mixed-valence perovskite CsAuI3 was studied in BLYP, where its ΔE_f equals -0.78 eV per atom.
B2 Nd3 Ni13 (P6/mmm) was studied in BEEF-vdW (remark: 4f moments left out), where its spin contribution to the Ni magnetic moment equals 0.31 Bohr magnetons.
Within r2SCAN, YAG (Y3Al5O12) (geometry from r2SCAN plus rVV10 nonlocal correlation) is found to have an ion-clamped dielectric constant of 3.40. In the lab, it shows an electronic permittivity of 3.5 (garnet).
Br1 Fe1 O5 Te2 (P21/c) was studied in B3LYP, where its net magnetization equals 0.00 μB/atom.
Within r2SCAN+D3, trigonal Li2ZrF6 is found to have a calculated lowest direct bandgap of 7.59 eV.
Within B3LYP, rock-salt YbTe is found to have a ΔE_f of -1.82 eV per atom.
Within BEEF-vdW, Ba1 Sn5 (P6/mmm) is found to have a ΔE_f of -0.30 eV per atom.
spinel Ag2WO4 was studied in r2SCANh, where its unit-cell edge length a equals 9.346 Å. When it is measured, a = 9.335 Å (powder X-ray diffraction).